{"formula": "Sr₂Zn₃", "sg": "Immm, no. 71", "xc": "LDA", "atomic volume [A^3/atom]": 23.6}
{"formula": "Si₄Ge₃Sn", "sg": "Pm, no. 6", "xc": "PET-OMat-S (machine-learned potential)", "atomic volume [A^3/atom]": 23.3}
{"formula": "BaSrAuGa", "sg": "R3m", "xc": "PBEsol", "atomic volume [A^3/atom]": 36.2}
{"formula": "Zr₂NiSi", "sg": "P2₁/m, no. 11", "xc": "r²SCAN", "electronic density of states near the Fermi level (within about 0.2 eV) [states/eV per atom]": 0.861}
{"formula": "LiAlS2", "sg": "R-3m", "xc": "r²SCAN", "density ρ [g/cc]": 2.089, "⟨dNN⟩ [angstrom]": 2.296, "a [angstrom]": 3.562, "c-axis lattice parameter [angstrom]": 21.27, "mean distance between the lithium site and the 2 closest atoms [angstrom]": 2.251}
{"formula": "Ta₂WSnSe₈", "sg": "P3m1, no. 156", "xc": "vdW-DF-cx", "remark": "doubtful: it includes the strain energy of another functional's geometry", "ΔHf [eV atom⁻¹]": -0.52}
{"formula": "Sc₃In₂GaN₆", "sg": "P3m1, no. 156", "case": "[11̄00], [0001] shear strain component = +3.38%", "xc": "r2SCAN+D3(BJ)", "mean electronic dielectric constant ε∞": 6.264, "long-wavelength refractive index n∞ averaged over polarisation directions": 2.503}
{"formula": "Hf₂Zr₃MoN₆", "sg": "P6̄2m, no. 189", "xc": "PBEsol+SOC", "electronic density of states near the Fermi level (within about 0.4 eV) [states/eV per atom]": 0.369}
{"formula": "Nb₄Pd", "sg": "C2/m, no. 12", "xc": "HSE06", "wavenumber of the lowest-lying optical phonon at the Brillouin zone centre (negative if imaginary) [cm^-1]": 75.94}
{"formula": "InGaAl2P4", "sg": "I-4", "xc": "PBEsol", "computed minimum vertical band gap [eV]": 1.556}
{"formula": "ScMoN₃", "sg": "Ama2, no. 40", "case": "biaxial ε∥ = +1.5%, (100) plane", "xc": "HSE06", "atomic volume [A^3/atom]": 13.2}
{"formula": "AlSCl", "sg": "P3m1, no. 156", "case": "+1% uniaxial deformation along [11̄00]", "xc": "PET-OMAD-S+D3(BJ) (machine-learned potential)", "atomic volume [A^3/atom]": 22.1}
{"formula": "SrCaSi₄", "sg": "I4̄m2, no. 119", "xc": "SOGGA", "electronic density of states near the Fermi level (within about 0.2 eV) [states/eV per atom]": 0.270}
{"formula": "rhodium", "sg": "R3̄m, no. 166", "xc": "r2SCAN+D3(BJ)", "electronic density of states near the Fermi level (within about 0.2 eV) [states/eV per atom]": 1.444, "mean carrier speed at the Fermi energy [10⁵ m/s]": 4.188, "directionally averaged bare plasma frequency [eV]": 8.203, "basal-plane Drude plasma energy ħω_p [eV]": 8.335, "intraband plasma frequency ωp (E ∥ c) [eV]": 7.931, "ρ0λ averaged over transport directions [10⁻¹⁶ Ω m²]": 4.092, "experiment": "Rh (Fm-3m): plasma energy 5.19 eV (from infrared Drude fit, optical), plasma energy 4.16 eV (from infrared Drude fit, optical), product of resistivity and mean free path 4.5 10⁻¹⁶ Ω m² (film, by Fuchs' model, Fuchs-Sondheimer fit of resistivity against thickness)"}
{"formula": "rhombohedral graphite (C)", "sg": "R-3m", "case": "at 3 GPa", "xc": "GFN1-xTB (tight binding)", "wavenumber of the lowest-lying optical phonon at the Brillouin zone centre (negative if imaginary) [cm^-1]": 756.5}
{"formula": "PtPd₆Ag", "sg": "Fm3̄m, no. 225", "xc": "HSE06", "ΔHf [eV atom⁻¹]": -0.04}
{"formula": "Nb₅WSn₂", "sg": "P4̄m2, no. 115", "xc": "LDA", "electronic density of states near the Fermi level (within about 0.2 eV) [states/eV per atom]": 1.091}
{"formula": "Hf2C", "sg": "P-31m", "xc": "r²SCAN", "atomic volume [A^3/atom]": 16.2}
{"formula": "strontium gallate", "sg": "Pnma, no. 62", "xc": "HSE06", "computed minimum vertical band gap [eV]": 4.714}
{"formula": "AgNiSb₂", "sg": "P3̄m1, no. 164", "xc": "r2SCAN+rVV10", "ΔHf [eV atom⁻¹]": -0.10}
{"formula": "Hf₂Sn", "sg": "I4/mcm, no. 140", "case": "keeping the Hf₂Ge lattice", "xc": "r²SCAN", "ρ × λ parallel to the c axis [10⁻¹⁶ Ω m²]": 14.28}
{"formula": "HfThF8", "sg": "I-4m2", "xc": "PET-MAD-S 1.6 (machine-learned potential)", "ΔHf [eV atom⁻¹]": -4.22}
{"formula": "rutile tin dioxide", "case": "biaxial ε∥ = -2.4%, (100) plane", "xc": "PBEsol", "remark": "without LO-TO splitting", "maximum zone-center phonon frequency (no LO-TO splitting) [cm^-1]": 746, "experiment": "unstrained SnO2 (rutile, P42/mnm): highest zone-centre phonon 779.2 cm⁻¹ (powder, Raman)"}
{"formula": "Li₃PSSe₃", "sg": "Cm, no. 8", "xc": "HSE06", "ΔHf [eV atom⁻¹]": -0.91}
{"formula": "Mg₆ZnAl", "sg": "Pm3̄, no. 200", "xc": "PET-OMAD-S (machine-learned potential)", "polycrystalline longitudinal elastic wave velocity vl [km/s]": 5.626, "aggregate shear-wave velocity VS [km/s]": 3.302, "elastic-constant Debye temperature TD [K]": 399.6}
{"formula": "OsInO₄", "sg": "P2₁/c, no. 14", "xc": "HSE06", "remark": "doubtful", "ΔHf [eV atom⁻¹]": -1.15}
{"formula": "Ga3AlAs2Sb2", "sg": "R3m", "case": "+1% uniaxial strain along [1-100]", "xc": "LDA", "atomic volume [A^3/atom]": 25.2}
{"formula": "Ag4Zn2Si2Se3S5", "sg": "P1", "xc": "HSE06", "computed electronic band gap [eV]": 2.60}
{"formula": "PbAl₂S₄", "sg": "I422, no. 97", "xc": "PBEsol+SOC", "direction-averaged hole mass mh (harmonic mean) [mₑ]": 1.010, "GH [GPa]": 23.93, "VRH Young's modulus [GPa]": 60.68, "elastic stiffness c11 [GPa]": 62.49, "elastic stiffness c12 [GPa]": 30.10}
{"formula": "HfTi3Ta4Ge4", "sg": "I4mm", "xc": "r2SCAN+SOC", "computed electronic band gap [eV]": 0.00}
{"formula": "SrCaNi₂Zn", "sg": "Imm2, no. 44", "xc": "HSE06", "electronic density of states near the Fermi level (within about 0.2 eV) [states/eV per atom]": 0.406}
{"formula": "Al₄Se₃S₃", "sg": "Cm, no. 8", "case": "uniaxial [001] strain of +1%, laterally clamped", "xc": "r2SCAN+D3(BJ)", "strain energy per atom [meV atom⁻¹]": 0.860, "uniaxial stress (+ tensile, − compressive) [GPa]": 1.283}